Calculated properties

LaAgOTe (#129) by DD-RSH-CAM with spin-orbit coupling -> theoretical E_g 2.44 eV
calcium niobium oxide (Ca3Nb2O8) (#88) by G0W0 with spin-orbit coupling -> theoretical E_g 5.77 eV
Ag2TiO3 (C2/c) by HSEsol -> theoretical E_g 2.66 eV
jervisite (NaScSi2O6) by HSE06 hybrid DFT -> theoretical E_g 7.08 eV
NaSbS2 (#12) by DD-r²SCANH with spin-orbit coupling -> theoretical E_g 0.67 eV [experiment: NaSbS2 (C2/c): optical gap = 1.73 eV (at room temperature, by diffuse reflectance, on a powder)]
yttrium tantalum oxide (Y3TaO7) (#20) by an optimally tuned hybrid with spin-orbit coupling -> theoretical E_g 5.95 eV
ordered Mg0.5Hg0.5Se (#122) by DD-RSH-CAM with spin-orbit coupling -> theoretical E_g 2.08 eV
cubic perovskite BaSiO3 by G0W0 with spin-orbit coupling -> theoretical E_g 3.89 eV
Mn-Fe-Al compound MnFeAl (#164), without spin polarization by r2SCAN meta-GGA -> theoretical E_g 0.00 eV
HfOsSi (Ima2) by r2SCAN meta-GGA -> theoretical E_g 0.00 eV
BiSbO4 (P-1) by HSE06 hybrid DFT -> theoretical E_g 3.40 eV
Fe-Ga compound FeGa (#166) by r2SCAN meta-GGA -> theoretical E_g 0.00 eV
lithium rhodium titanium oxide (LiRhTiO4) (#74) by HSE06 hybrid DFT -> theoretical E_g 2.81 eV
FeOCl-type TiNBr by HSE06 hybrid DFT -> theoretical E_g 1.57 eV
BiAl(BO3)2 (R-3) by HSE06 hybrid DFT -> theoretical E_g 5.60 eV
β-GaSe (P63/mmc) by HSE06+D3 -> theoretical E_g 1.76 eV [experiment: band gap = 1.92 eV (powder, diffuse reflectance)]
γ-InSe (#160) by DD-RSH-CAM with spin-orbit coupling -> theoretical E_g 1.44 eV [experiment: band gap = 1.25 eV (γ, single crystal, 298 K, PL peak energy, exfoliated multilayer flake about 20 nm thick, photoluminescence)]
pyrite-type MgSe2 by evGW0 -> theoretical E_g 3.44 eV
calcium vanadium oxide (Ca3V2O8) (#12) by GW (G0W0 from r²SCAN) -> theoretical E_g 6.03 eV [experiment: Ca3V2O8 (R3c): band gap = 3.55 eV (powder, UV-vis diffuse reflectance)]
Zn2TeSe (R3m), start: r²SCAN by GW (G0W0 from r²SCAN) -> theoretical E_g 1.80 eV [experiment: ZnSe0.5Te0.5 (alloy, F-43m): band gap = 2.3 eV]
copper indium aluminum sulfide (CuInAl4S8) (#216) by DD-RSH-CAM with spin-orbit coupling -> theoretical E_g 2.44 eV
GaGeTe (#166) by HSE06 hybrid DFT -> theoretical E_g 0.91 eV
beryllium tin antimonide (BeSnSb2) (#122), start: r²SCAN by GW (G0W0 from r²SCAN) -> theoretical E_g 0.71 eV
lanthanum nickel silicide (LaNi2Si) (#63) by r2SCAN meta-GGA -> theoretical E_g 0.00 eV